compound  symmetry  case  method  cell volume per atom [Å³/atom]  experimental value
TiCo$_4$Ir  F$\bar{4}$3m, no. 216  -  rev-vdW-DF2  11.9  -
potassium cyanide  Cc, no. 9  at p = 1.5 GPa  DFT-LDA  18.8  -
ordered GeSe$_{0.25}$Te$_{0.75}$  Pm, no. 6  uniaxial [100] strain of -0.8%  rev-vdW-DF2  26.6  -
GaVSe4  P-1  -  GGA-PBEsol  20.1  -
Ga2Sc3N5  C2/m  +2% biaxial strain in the (010) plane  PET-OMat-S (machine-learned potential)  11.2  -
Ti$_2$FeIrCo$_2$Al$_2$  P$\bar{4}$m2, no. 115  -  GGA-PBEsol  12.5  -
SrY2S3  P-3m1  P-3m1 order with 17% unlike pairs  r2SCAN meta-GGA  22.9  -
RbAgF$_3$  I4/mcm, no. 140  -  GGA-PBEsol  16.3  volume 16.94 Å³/atom (diffraction)
W$_2$IrPtNi$_2$  P4mm, no. 99  -  GGA-PBEsol  13.5  -
Ga$_2$B$_5$As$_2$Sb$_5$  R3m, no. 160  -  PET-OMat-S (machine-learned potential)  19.7  -
beta-HgS  F-43m  +1.5% biaxial strain in the (001) plane  MS1  26.4  unstrained HgS (F-43m): volume 25.05 Å³/atom (diffraction)
MgCd5Te6  P3m1  -  GGA-PBEsol  33.8  -